First-principles data

revPBE0 predicts that Lu$_{2}$Zr$_{2}$S$_{7}$ in #227 has a calculated bandgap energy of 2.06 eV.

DD-PBE0 gives N (nitrogen) in #194 (uniaxial strain ∥ [11-20]: +1.5%) a calculated bandgap energy of 14.46 eV. Measurements on N2 (Pa-3) find an optical gap of 8.5 eV (film, 6 K, VUV absorption).

DFT-PBEsol gives Sr$_{2}$MgSb$_{2}$ in #36 a calculated bandgap energy of 0.77 eV.

hybrid DFT (HSE06) gives ZrPbO$_{4}$ in #119 a calculated bandgap energy of 2.76 eV.

DFT (r2SCAN) gives Li2HgSnTe4 in I-42m, no. 121 a calculated bandgap energy of 0.86 eV.

MN15 gives ordered Sc$_{0.5}$In$_{0.5}$N in #141 (+1.5% isotropic strain within the (001) plane) a calculated bandgap energy of 4.11 eV.

DFT-PBEsol gives NaAgS in #67 a calculated bandgap energy of 2.06 eV.

hybrid DFT (HSE06) gives Li2LaYTe4 in P2/m a calculated bandgap energy of 1.65 eV.

HSE12s predicts that Ti$_{3}$Cu in #225 (constrained to the Ti$_{3}$Ir lattice) has a calculated bandgap energy of 0.00 eV.

hybrid DFT (HSE06) gives ordered In$_{0.25}$Al$_{0.75}$As$_{0.25}$Sb$_{0.75}$ in #160 (constrained to the InAl$_{3}$PSb$_{3}$ lattice) a calculated bandgap energy of 1.16 eV.

DFT-PBEsol gives ordered Rb$_{0.5}$Na$_{0.5}$NbO$_{3}$ in #6 (constrained to the KNaNb$_{2}$O$_{6}$ lattice) a calculated bandgap energy of 1.93 eV.

DFT (LDA) predicts that Hg2MgSSe2 in P3m1 has a calculated bandgap energy of 0.00 eV.